{"formula": "Hf6Bi2As", "sg": "P-62m", "xc": "HISS+SOC", "volume [Å³/atom]": 21.5}
{"formula": "NbIr", "sg": "P2/m", "xc": "r2SCAN", "volume [Å³/atom]": 15.9, "experiment": "NbIr (P4/mmm): volume 15.65 Å³/atom (diffraction)"}
{"formula": "C10H8N2", "sg": "P2_1/c", "case": "under 3 GPa pressure", "xc": "HSE06+D3", "volume [Å³/atom]": 8.8, "experiment": "C10H8N2 (P21/c) at ambient pressure: volume 10.67 Å³/atom (100 K, diffraction)"}
{"formula": "InBi4Se7", "sg": "P-3m1", "case": "ε_biax = +1% in the (0001) plane", "xc": "GFN1-xTB (tight binding)", "volume [Å³/atom]": 25.5}
{"formula": "RbNaPb2Bi2", "sg": "P3m1", "xc": "r2SCAN+SOC", "volume [Å³/atom]": 38.6}
{"formula": "Al3P2As", "sg": "C2/c", "xc": "PET-MAD-S 1.6 (machine-learned potential)", "volume [Å³/atom]": 16.9}
{"formula": "silicon(IV) oxide", "sg": "P2_1/c", "case": "ε_biax = -3% in the (001) plane", "xc": "SevenNet-0+D3(BJ) (machine-learned potential)", "remark": "doubtful", "volume [Å³/atom]": 14.9, "experiment": "unstrained SiO2 (P3121): volume 12.58 Å³/atom (diffraction)"}
{"formula": "Ni2Ag2In5Bi", "sg": "P3m1", "case": "under 1.5 GPa pressure", "xc": "LDA", "volume [Å³/atom]": 19.8}
{"formula": "VMoPt8", "sg": "P4/m", "xc": "r2SCAN", "volume [Å³/atom]": 15.0}
{"formula": "MgSe2", "sg": "Pnnm", "xc": "HSE06", "volume [Å³/atom]": 23.1}
{"formula": "MgPd5Cu2", "sg": "I4/mmm", "xc": "r2SCAN+rVV10", "volume [Å³/atom]": 14.0}
{"formula": "ZrPt6Ag", "sg": "Cmmm", "case": "atomic ordering with Cmmm symmetry", "xc": "EAM (force field)", "volume [Å³/atom]": 16.1}
{"formula": "C13H17I2N5O2Pt", "sg": "P-1", "xc": "HSE06+D3(BJ)", "volume [Å³/atom]": 12.1}
{"formula": "Ni8AuInSn2", "sg": "P3m1", "case": "under 8 GPa pressure", "xc": "r2SCAN+SOC", "volume [Å³/atom]": 12.8}
{"formula": "Pt5Ag", "sg": "P4/mmm", "case": "ε_biax = +1.6% in the (100) plane", "xc": "MACE-MPA-0 (machine-learned potential)", "volume [Å³/atom]": 16.3}
{"formula": "EuCa2Sn4", "sg": "Immm", "xc": "HSE06", "volume [Å³/atom]": 31.3}